With SevenNet-0+D3(BJ) (machine-learned potential), we obtain for SnZnO$_{2}$ in I4mm, #107 a volume of 16.0 Å³/atom. Calculations on zirconia in P4$_{2}$/nmc, #137 (-1.5% biaxial strain in the (001) plane, other dimensions held) with GGA-PBEsol (remark: without LO-TO splitting) yield a top optical phonon of 669 cm-1. In experiments on unstrained ZrO2 (tetragonal, P42/nmc), the highest zone-centre phonon is 648 cm⁻¹ (powder, Raman spectroscopy). Calculations on ordered Cd$_{0.5}$Zn$_{0.5}$Se$_{0.5}$Te$_{0.5}$ in P3m1, #156 with LDA yield an energy of formation of -0.42 eV/atom. With PW91, we obtain for Al$_{3}$Zr$_{3}$C$_{5}$ in P6$_{3}$/mmc, #194 (+3% uniaxial strain along [0001]) a density of states within about 0.4 eV of the Fermi level of 0.095 states/eV per atom. Calculations on ordered Ta$_{0.5}$Nb$_{0.5}$C in P$\bar{6}$m2, #187 (+1.5% biaxial strain in the (10-10) plane) with GGA-PBEsol yield a volume of 11.5 Å³/atom. Calculations on Cr$_{2}$CuAgSe$_{4}$ in Cm, #8 with LDA yield a lattice constant a of 13.11 Å, a lattice constant b of 3.648 Å, a lattice constant c of 6.356 Å, a density of 6.545 g/cm³, a mean distance to the nearest neighbour of 2.414 Å and a β of the conventional cell of 99.33 °. Calculations on copper(I) bromide in Fm$\bar{3}$m, #225 with GFN1-xTB (tight binding) yield a mean electron mass of 0.23 m_e. Experiment gives CuBr (zinc blende, F-43m) an electron mass of 0.21 m_e. With LDA, we obtain for GaScMgO$_{4}$ in R3m, #160 a mean electron mass of 0.41 m_e. With PBE+rVV10L, we obtain for NiZrSi$_{2}$ in Pmn2$_{1}$, #31 (+0.8% biaxial strain in the (001) plane) a density of states within about 0.2 eV of the Fermi level of 0.288 states/eV per atom. With LDA, we obtain for CrWSi$_{4}$ in Cmmm, #65 (-0.8% biaxial strain in the (001) plane) a longest distance from Si to its first shell of neighbours of 2.566 Å and a strain normal to the (001) plane of 0.293 %. Calculations on In$_{2}$SbAsSeTe$_{5}$ in Pm, #6 (-2% biaxial strain in the (001) plane) with PBE+D3(BJ) yield a calculated band gap of 0.00 eV. With r²SCAN, we obtain for VMnMgO$_{4}$ in Cmcm, #63 a largest spin moment on one atom of 4.380 μB. With MACE-MPA-0 (machine-learned potential), we obtain for Sr2CdOsO6 in Fm-3m a shear modulus (Hill average) of 29.76 GPa, a Young's modulus (Hill average) of 82.39 GPa, an elastic constant C11 of 202.1 GPa, an elastic constant C12 of 76.99 GPa and an elastic constant C44 of 17.18 GPa. With r²SCAN, we obtain for Pb$_{2}$W in P6$_{4}$22, #181 (on the lattice of WSn2) a bulk modulus of 195 GPa. Calculations on ordered Hg$_{0.5}$Zn$_{0.5}$O in R3m, #160 with TPSS (remark: doubtful: it includes the strain energy of another functional's geometry) yield an energy of formation of -0.74 eV/atom. With GGA-PBEsol, we obtain for SiGe5N8 in Pm (-1% biaxial strain in the (010) plane) a mean electron mass of 0.30 m_e. With PET-MAD-S 1.6+D3(BJ) (machine-learned potential), we obtain for CdI2-type MgBr2 in P-3m1 (+1% biaxial strain in the (0001) plane) a lowest optical phonon at the zone centre (negative if imaginary) of 98.03 cm⁻¹. With GGA-PBEsol, we obtain for Ga$_{3}$Sc$_{2}$YN$_{6}$ in P3m1, #156 (at 9 GPa) a mean electron mass of 0.39 m_e. Calculations on MnHfSr$_{2}$O$_{6}$ in P4/mmm, #123 (-2.4% biaxial strain in the (001) plane) with GGA-PBEsol (remark: not the ground state) yield a largest spin moment on one atom of 2.628 μB, an energy relative to the unstrained cell of 19.74 meV/atom and a mean in-plane stress, positive in tension of -10.94 GPa. Calculations on cesium-I with LDA yield a density of states within about 0.2 eV of the Fermi level of 0.975 states/eV per atom and a mean Fermi velocity of 6.202 10⁵ m/s. Calculations on ordered In$_{0.8}$Ga$_{0.2}$P$_{0.4}$Sb$_{0.6}$ in R3m, #160 (+2.4% uniaxial strain along [0001]) with GGA-PBE yield a volume of 31.4 Å³/atom. With GGA-PBE, we obtain for WNbO$_{4}$ in I$\bar{4}$m2, #119 a density of states within about 0.2 eV of the Fermi level of 0.222 states/eV per atom. Calculations on B32 InLi with PET-OMat-S (machine-learned potential) yield a volume of 20.5 Å³/atom. Experimentally, InLi (Fd-3m) has a volume of 19.53 Å³/atom (diffraction). With PET-MAD-S 1.6 (machine-learned potential), we obtain for rutile TiO2 in P42/mnm (-0.75% uniaxial strain along [001]) a volume of 10.4 Å³/atom. As measured, unstrained TiO2 (P42/mnm) has a volume of 10.41 Å³/atom (diffraction).